First-principles data

Crystal & Space group & System & Functional & Remark & Result & lab value \\
\hline
Mn2FeMoO6 & P1 & - & r2SCAN+U & - & maximum on-site magnetic moment 4.09 μB; μ0M 0.42 T; ferromagnetic stabilization energy relative to the lowest competing magnetic order -108 meV per magnetic atom & Mn2FeMoO6 (R3): ordered moment 4 μB (for Mn, 10 K, powder neutron diffraction) \\
KMnI4 & R-3 & - & PBE & - & maximum on-site magnetic moment 3.76 μB; μ0M 0.18 T; ferromagnetic stabilization energy relative to the lowest competing magnetic order 44 meV per magnetic atom & - \\
La3Tm3AuBi2 & P-62m & - & r2SCAN & 4f moments left out; the magnetic order is undecided & maximum on-site magnetic moment 0.17 μB; μ0M 0.00 T; Fermi-level spin polarization magnitude 0.0 %; ferromagnetic stabilization energy relative to the lowest competing magnetic order -1 meV per magnetic atom & - \\
CsSi2BO6 & Pm & - & HSE06 & - & calculated band gap 6.34 eV & - \\
Sr2TaMoO6 & I4/m & - & r2SCAN+rVV10 & - & maximum on-site magnetic moment 1.47 μB; μ0M 0.00 T; ferromagnetic stabilization energy relative to the lowest competing magnetic order -120.4 meV per magnetic atom & - \\
ScTi2Fe2Al3 & P4mm & - & PBE & - & crystal density 4.62 g/cm^3; E_compound − E_competing phases 40 meV atom⁻¹; energy of cohesion 4.76 eV atom⁻¹; DOS(EF) 0.59 per eV per atom & - \\
TiFe4P2 & P42/mnm & - & r2SCAN & - & maximum on-site magnetic moment 2.39 μB; μ0M 1.24 T; Fermi-level spin polarization magnitude 28 %; ferromagnetic stabilization energy relative to the lowest competing magnetic order 62 meV per magnetic atom & - \\
BaCrS2 & Cmcm & - & PBE & - & magnetic moment 0.00 μB per atom & - \\
orthorhombic perovskite LaCrO3 & - & - & r2SCAN & - & maximum altermagnetic spin splitting 0.10 eV; avg. altermagnetic splitting ΔE_avg 0.013 eV; energy of the lowest non-altermagnetic order relative to the lowest altermagnetic order 11.2 meV per magnetic atom & - \\
RhPdAs & Pnma & compare: mixture & LDA & - & DFT-LDA atomic volume 14.37 A^3/atom; E_form calculated within the LDA -0.470 eV atom⁻¹ & - \\
LuAuSn & F-43m & - & HSE06 & - & calculated band gap 0.12 eV & - \\
MnSiF6 & P312 & - & r2SCAN+U & - & maximum on-site magnetic moment 4.31 μB; μ0M 0.00 T; ferromagnetic stabilization energy relative to the lowest competing magnetic order -0.6 meV per magnetic atom & - \\
LaInBr4 & Pmc21 & - & optB86b-vdW & - & V/N 30.8 A^3/atom & - \\
KLiZn2P2 & P-3m1 & - & r2SCAN & - & V/N 19.6 A^3/atom & - \\
EuB2O3F2 & Pmn21 & - & r2SCAN & - & V/N 9.8 A^3/atom & - \\
NaPd2Zn3 & P6/mmm & - & r2SCAN & - & V/N 17.1 A^3/atom & - \\